Calculated properties

At the r2SCAN+D3(BJ)-ATM level, VMo (Fd-3m) shows a calculated band gap of 0.00 eV.
At the r2SCAN level, Ni3In (P63/mmc) shows a calculated band gap of 0.00 eV. Experimentally, it has a band gap of 0 eV (a metal, no gap).
According to HSE06, a (001)-oriented slab of TaMoB (about 8 Å thick (on the ordered crystal's own axes), with Ni for the outermost Mo) has a calculated band gap of 0.00 eV.
According to PBEsol, the (10-10) surface plane of CaLa2Te3 (P-3m1) (15.5 Å film) has a calculated band gap of 0.00 eV.